Simulation summary

Within Boltzmann equation in r2SCAN+rVV10, Bi₂Sr₅Te₂S₆ (P-3m1) is found to have a share of the lattice thermal conductivity that is tunnelling between modes at 300 K by the Boltzmann equation in r2SCAN of 6.22 %, a ratio of the best direction's lattice thermal conductivity to the worst's at 300 K by the Boltzmann equation in r2SCAN of 4.24, a lattice thermal conductivity in its worst direction at 300 K by the Boltzmann equation in r2SCAN of 0.81 W/(m K), a mean width of the phonons, as a share of their frequency, at 300 K by the Boltzmann equation in r2SCAN of 1.48 % and a mean lattice thermal conductivity at 300 K by the Boltzmann equation in r2SCAN of 2.57 W/(m K).
MnBaTeO₆ (P312) was studied in Boltzmann equation in r2SCAN, where its share of the lattice thermal conductivity that is tunnelling between modes at 300 K by the Boltzmann equation in r2SCAN equals 1.82 % and its mean width of the phonons, as a share of their frequency, in r2SCAN at 300 K equals 0.9 %.
ordered Mg₀.₇₅Zn₀.₂₅Te (P-43m) was studied in Boltzmann equation in r2SCAN+rVV10, where its share of the lattice thermal conductivity that is tunnelling between modes at 300 K by the Boltzmann equation in r2SCAN equals 1.00 %, its ratio of the best direction's lattice thermal conductivity to the worst's at 300 K by the Boltzmann equation in r2SCAN equals 1.00, its lattice thermal conductivity in its worst direction at 300 K by the Boltzmann equation in r2SCAN equals 11.02 W/(m K), its mean width of the phonons, as a share of their frequency, at 300 K by the Boltzmann equation in r2SCAN equals 1.00 % and its mean lattice thermal conductivity in r2SCAN with dispersion forces at 300 K equals 11.02 W/(m K).
Within Boltzmann equation in r2SCAN+rVV10, LiMg2InTe4 (I-42m) is found to have a share of the lattice thermal conductivity that is tunnelling between modes at 300 K by the Boltzmann equation in r2SCAN of 1.04 %, a ratio of the best direction's lattice thermal conductivity to the worst's at 300 K by the Boltzmann equation in r2SCAN of 1.21, a lattice thermal conductivity in its worst direction at 300 K by the Boltzmann equation in r2SCAN of 5.50 W/(m K), a mean width of the phonons, as a share of their frequency, at 300 K by the Boltzmann equation in r2SCAN of 1.19 % and a mean lattice thermal conductivity at 300 K by the Boltzmann equation in r2SCAN of 5.88 W/(m K).
Within Boltzmann equation in r2SCAN+rVV10, GaGe2As (I-42d) is found to have a share of the lattice thermal conductivity that is tunnelling between modes at 300 K by the Boltzmann equation in r2SCAN of 1.10 %, a ratio of the best direction's lattice thermal conductivity to the worst's at 300 K by the Boltzmann equation in r2SCAN of 1.12, a lattice thermal conductivity in its worst direction at 300 K by the Boltzmann equation in r2SCAN of 24.94 W/(m K), a mean width of the phonons, as a share of their frequency, at 300 K by the Boltzmann equation in r2SCAN of 0.60 % and a mean lattice thermal conductivity in r2SCAN with dispersion forces at 300 K of 27.0 W/(m K).
Within Boltzmann equation in r2SCAN+rVV10, BiSb3Te6 (R3m) is found to have a share of the lattice thermal conductivity that is tunnelling between modes at 300 K by the Boltzmann equation in r2SCAN of 15.00 %, a mean width of the phonons, as a share of their frequency, at 300 K by the Boltzmann equation in r2SCAN of 3.30 % and a mean lattice thermal conductivity at 300 K by the Boltzmann equation in r2SCAN of 1.25 W/(m K). Experiment gives Bi0.5Sb1.5Te3 (alloy, R-3m) a thermal conductivity of 1 W/(m K) (300 K, less the electrons' part).
orthorhombic ZnSiN2 (Pna21) was studied in Boltzmann equation in r2SCAN, where its share of the lattice thermal conductivity that is tunnelling between modes at 300 K by the Boltzmann equation in r2SCAN equals 0.00 %, its ratio of the best direction's lattice thermal conductivity to the worst's at 300 K by the Boltzmann equation in r2SCAN equals 1.19, its lattice thermal conductivity in r2SCAN at 300 K in the worst direction equals 50.7 W/(m K), its mean width of the phonons, as a share of their frequency, at 300 K by the Boltzmann equation in r2SCAN equals 0.80 % and its mean lattice thermal conductivity at 300 K by the Boltzmann equation in r2SCAN equals 54.38 W/(m K).
Within Boltzmann equation in r2SCAN+rVV10, WCu₂Se₄ (I-42m) is found to have a share of the lattice thermal conductivity that is tunnelling between modes at 300 K by the Boltzmann equation in r2SCAN of 1.00 %, a ratio of the best direction's lattice thermal conductivity to the worst's at 300 K by the Boltzmann equation in r2SCAN of 4.70, a lattice thermal conductivity in its worst direction at 300 K by the Boltzmann equation in r2SCAN of 1.33 W/(m K), a mean width of the phonons, as a share of their frequency, at 300 K by the Boltzmann equation in r2SCAN of 1.10 % and a mean lattice thermal conductivity at 300 K by the Boltzmann equation in r2SCAN of 4.60 W/(m K).